crystal; space group; system; experimental value; theory; remark; result
ordered Cd0.5Zn0.5S0.5Se0.5; Pm; (010) slab, d_slab = 6.0 Å; Cd0.5Zn0.5S0.5Se0.5 (wurtzite, P63mc): band gap 2.43 eV (film, 300 K, optical transmission); PBEsol; -; calculated minimum direct energy gap 2.101 eV
In3Ga2AlAs6; C2; -; -; PBEsol; -; "arithmetic mean of the Voigt and Reuss shear moduli 32.58 GPa; modulus of elasticity (Hill average) 83.18 GPa; ν (Hill average) 0.276; Vickers hardness (empirical model) 4.920 GPa"
AgLuFr2Br6; Fm-3m; neutral point defect H_i, simulation box of 30 atoms; -; r2SCAN; -; max. displacement of host atoms 0.122 Å
TaMoN; P4/nmm; Sn substituting for Ta, 1 in 8; -; PBEsol; -; near-Fermi-level density of states (DOS, window half-width ≈ 0.4 eV) 0.317 states/eV per atom
PdIr2Si2; P4/mbm; -; -; HSE06; -; near-Fermi-level density of states (DOS, window half-width ≈ 0.4 eV) 0.258 states/eV per atom
InY4S2; P21/m; neutral point defect V_Y (4-fold site), relative to the pure elements, supercell of 28 atoms; -; SevenNet-0 (machine-learned potential); -; formation enthalpy 1.45 eV
Ag4CuAl3; P2/m; (110) surface, 7.4 Å film; -; r2SCAN+D4+SOC; -; work function Φ 4.56 eV
In2Mg2Sr2Ba; R-3m; (11-20) slab, d_slab = 13.0 Å; -; r2SCAN; -; near-Fermi-level density of states (DOS, window half-width ≈ 0.2 eV) 0.698 states/eV per atom
CuAg4; C2/c; -; -; HSE06; -; calculated band gap 0.00 eV
Co8Ta; I4/mmm; -; -; BEEF-vdW; -; "near-Fermi-level density of states (DOS, window half-width ≈ 0.4 eV) 1.145 states/eV per atom; DOS spin polarization near E_F -64.78 %; maximum spin magnetic moment on a single atom 1.429 Bohr magnetons"
Ag2SrSbAs; P4/nmm; -; -; HISS; -; calculated band gap 0.00 eV
InIr2Ti; I4/mmm; -; -; PET-OMat-S (machine-learned potential); -; "C44 94.58 GPa; ν (Hill average) 0.328"
NiNbHfGe2; C2/m; point defect Cu_Ni, 1 out of 6; -; r2SCAN; -; near-Fermi-level density of states (DOS, window half-width ≈ 0.4 eV) 0.454 states/eV per atom
CdZnS2; Cm; Bi substituting for Cd (site 1 of 2), 1 in 8; -; r2SCANh; -; "calculated width of the largest electronic gap close to E_F 1.298 eV; calculated ε(lowest unoccupied) − ε(highest occupied) 0.950 eV; total spin magnetic moment of the cell 1 Bohr magnetons; maximum spin magnetic moment on a single atom 0.290 Bohr magnetons"
Cu7Pt5; C2/m; (010) slab, d_slab = 12.1 Å; -; r2SCAN+SOC; -; work function Φ 4.78 eV
Ti2Ru3Ir3Al4; Imm2; neutral Ru vacancy (site 2 of 3), 24-atom cell, from the pure elements; -; PET-OMAD-S (machine-learned potential); -; formation enthalpy 2.21 eV
Al2PtBa; R3m; neutral point defect V_Al (site 2 of 2), simulation box of 32 atoms; -; r2SCAN+SOC; -; near-Fermi-level density of states (DOS, window half-width ≈ 0.4 eV) 0.608 states/eV per atom
CuGeAsSe; R3m; neutral point defect Cu_As, simulation box of 28 atoms; -; r2SCAN; -; "average outward breathing displacement of the defect's nearest neighbours -0.027 Å; max. displacement of host atoms 0.295 Å"
NdP5; P21/m; -; -; PBEsol; -; net magnetization 0.52 Bohr magnetons per atom
Zr2Hf; P6/mmm; (10-10) slab, d_slab = 8.6 Å; -; HSE06; -; near-Fermi-level density of states (DOS, window half-width ≈ 0.2 eV) 0.888 states/eV per atom
SnMn; P6/mmm; -; -; HSE06; -; net magnetization 1.80 Bohr magnetons per atom
InAu4Sr; F-43m; point defect K_Sr, 25% K-doped; -; BEEF-vdW; -; "193 nm refractive index 1.250; extinction coefficient at 193 nm 1.441"
LaSc2Al3; -; (110) film, about 12 Å thick (on the ordered crystal's own axes), with Ga for the outermost Al; -; PBEsol; -; work function Φ 3.41 eV
ordered BaZnSi0.5Sn0.5; P-6m2; (11-20) slab, d_slab = 6.7 Å; -; r2SCAN; -; near-Fermi-level density of states (DOS, window half-width ≈ 0.2 eV) 0.462 states/eV per atom
Mg3Rh2Zn4; C2/m; -; -; optB88-vdW; doubtful: it includes the strain energy of another functional's geometry; formation energy -0.36 eV per atom
Mg3S2Se; Immm; (010) slab, d_slab = 7.9 Å; -; TASK; -; valence band maximum below the vacuum level 5.07 eV
VCa3N3; Cmcm; (001) slab, d_slab = 12.5 Å; -; HISS; doubtful: it includes the strain energy of another functional's geometry; γ_surf 0.98 J m⁻²
SnZn2Te4; Fmm2; -; -; r2SCAN; -; calculated band gap 0.75 eV
Al5Co4Ta; P4/mmm; (101) slab, d_slab = 5.6 Å; -; LDA; doubtful: it includes the strain energy of another functional's geometry; γ_surf 2.97 J m⁻²
InPdBa; C2/m; (010) slab, d_slab = 9.5 Å; -; r2SCAN; -; work function Φ 3.08 eV
ReO2F3; P21/c; point defect W_Re, 1 out of 8; -; rVV10; -; energy of substitution -0.30 eV
V2Zr3C5; C2/m; neutral point defect Zr_V, simulation box of 30 atoms; -; EV93; -; near-Fermi-level density of states (DOS, window half-width ≈ 0.4 eV) 0.372 states/eV per atom